Computed values

[EAM (force field)] hcp Re in P6_3/mmc, -3% biaxial strain in the (10-10) plane: volume = 14 Å³ per atom [measured: unstrained Re (P63/mmc): volume = 14.71 Å³/atom (diffraction)]
[rev-vdW-DF2] kotulskite (PdTe), at 3 GPa (remark: without LO-TO splitting): highest zone-center phonon frequency = 178 cm⁻¹
[DFT (LDA)] C15 Au2Bi, at 6 GPa: density of states within about 0.2 eV of the Fermi level = 0.218 states/eV per atom
[DFT-PBE] wurtzite MgSe in P6_3mc, at 4.5 GPa: volume = 25 Å³ per atom
[DFT-PBEsol] ordered AlP0.5Sb0.5 in P-4m2, +2% uniaxial strain along [100], other dimensions held: energy relative to the unstrained cell = 3.657 meV/atom, uniaxial stress, positive in tension = 2.360 GPa
[PET-OMAD-S (machine-learned potential)] TaW2 in Fmmm: volume = 16 Å³ per atom
[DFT-PBEsol] Al4P3As in R3m: lattice constant a = 3.905 Å, lattice constant c = 38.27 Å, density = 2.718 g/cm³, mean distance to the nearest neighbour = 2.378 Å
[SevenNet-l3i5 (machine-learned potential)] MoSi2-type OsAl2, +1% biaxial strain in the (110) plane, other dimensions held: energy relative to the unstrained cell = 3.446 meV/atom, mean in-plane stress, positive in tension = 3.826 GPa
[DFT (r2SCAN)] B2 LaZn: density of states within about 0.2 eV of the Fermi level = 1.004 states/eV per atom, mean Fermi velocity = 4.145 10⁵ m/s, Drude plasma energy (mean over directions) = 4.733 eV, resistivity times mean free path, ρλ (mean over directions) = 12.20 10⁻¹⁶ Ω m²
[PET-OMAD-S (machine-learned potential)] layered LiRhO2 in R-3m: elastic constant C44 = 35.20 GPa, Poisson's ratio (Hill average) = 0.325, longitudinal speed of sound in a polycrystal = 5.417 km/s, transverse speed of sound in a polycrystal = 2.759 km/s, elastic Debye temperature = 437.5 K
[PET-OMAD-S (machine-learned potential)] ilmenite CdTiO3 in R-3 (remark: without LO-TO splitting): highest zone-center phonon frequency = 668 cm⁻¹ [measured: highest zone-centre phonon = 694 cm⁻¹ (powder, Raman spectroscopy)]
[DFT (r2SCAN)] TaZn2 in Fd-3m: electron-phonon coupling constant λ = 0.269, electrons' mean free path at 300 K = 8.128 nm
[DFT-PBEsol] Hg2ZnSe3 in P3m1: bulk modulus = 54 GPa
[DFT (r2SCAN)] TiMo3Al2C2 in P3m1 (remark: without LO-TO splitting): highest zone-center phonon frequency = 675 cm⁻¹
[DFT-PBEsol] Ta3V in Fm-3m: longitudinal speed of sound in a polycrystal = 4.323 km/s, transverse speed of sound in a polycrystal = 1.952 km/s, elastic Debye temperature = 256.9 K
[DFT-PBEsol] hexagonal CdTe: bulk modulus = 42 GPa [measured: CdTe (F-43m): bulk modulus = 42.1 GPa]
[DFT-PBEsol] Nb2WCN2 in P3m1 (remark: doubtful): resistivity from phonons at 300 K (in the basal plane) = 29.10 μΩ cm, resistivity from phonons at 300 K (along c) = 89.47 μΩ cm, electron-phonon coupling constant λ = 0.157, electrons' mean free path at 300 K = 11.73 nm
[DFT-PBEsol] ZnO in F-43m (remark: without LO-TO splitting): highest zone-center phonon frequency = 384 cm⁻¹ [measured: ZnO (P63mc): highest zone-centre phonon = 551.7 cm⁻¹ (single crystal, 10 K, inelastic neutron scattering)]
[PET-OMAD-S (machine-learned potential)] Zr2HfCN2 in I4/mmm (remark: without LO-TO splitting): highest zone-center phonon frequency = 584 cm⁻¹
[DFT (LDA)] Ti2Cd in I4/mmm: volume = 17 Å³ per atom [measured: volume = 18.36 Å³/atom (diffraction)]
[DFT-PBEsol] zincblende BeSe: lattice constant a = 5.135 Å, density = 4.317 g/cm³, mean distance to the nearest neighbour = 2.223 Å [measured: a = 5.139 Å (sphalerite, 298 K), density = 4.315 g/cm³ (sphalerite)]
[HSE06+D3(BJ)] In2AlN3 in P3m1, on the lattice of Ga2AlN3: calculated smallest direct gap = 2.014 eV
[WC] half-Heusler TiCoSb, +1.2% biaxial strain in the (001) plane: volume = 17 Å³ per atom
[DFT-PBE] TiTaN2 in P-6m2, on the lattice of HfTaN2: calculated band gap = 0.0 eV
[DFT-PBEsol] LiAuGe in P63/mmc: elastic Debye temperature = 209.1 K
[PBE+D3(BJ)] ZnSiN2 in R3m, +1.5% biaxial strain in the (0001) plane: hole mass (harmonic mean over directions) = 0.525 m_e, shear modulus (Hill average) = 88.15 GPa, Young's modulus (Hill average) = 224.1 GPa, elastic constant C11 = 299.5 GPa, elastic constant C12 = 102.0 GPa
[DFT-PBEsol] NaBr in Cmcm, on the lattice of InBr: mean distance to the nearest neighbour = 2.831 Å, mean distance from the Na site to its 9 nearest neighbours = 3.472 Å
[DFT (r2SCAN)] B2 AgCd, -2.4% uniaxial strain along [111]: resistivity times mean free path, ρλ (in the basal plane) = 9.103 10⁻¹⁶ Ω m², resistivity times mean free path, ρλ (along c) = 8.873 10⁻¹⁶ Ω m², uniaxial stress, positive in tension = -3.458 GPa
[PBE0@PBE] NaInS2 in R-3m: calculated smallest direct gap = 3.740 eV
[DFT-PBE] cubic AlAs, -0.75% biaxial strain in the (110) plane: volume = 23 Å³ per atom [measured: unstrained AlAs (F-43m): volume = 22.67 Å³/atom (diffraction)]
[DFT-PBE] ScInAlN3 in P3m1: calculated smallest direct gap = 2.247 eV
[DFT-PBEsol] face-centered cubic Pt: density of states within about 0.2 eV of the Fermi level = 1.784 states/eV per atom, mean Fermi velocity = 4.312 10⁵ m/s, Drude plasma energy (mean over directions) = 8.900 eV, resistivity times mean free path, ρλ (mean over directions) = 3.443 10⁻¹⁶ Ω m² [measured: plasma energy = 6.6 eV (300 K, infrared Drude fit)]